Calculations on HfSe2 in R-3m with evGW0@PBEsol yield a theoretical E_g^dir of 2.533 eV. In experiments on HfSe2 (1T, P-3m1), the smallest direct gap is 2.02 eV (reflectivity).

Calculations on 9R perovskite barium metasilicate with M05-2X yield a theoretical E_g^dir of 9.399 eV.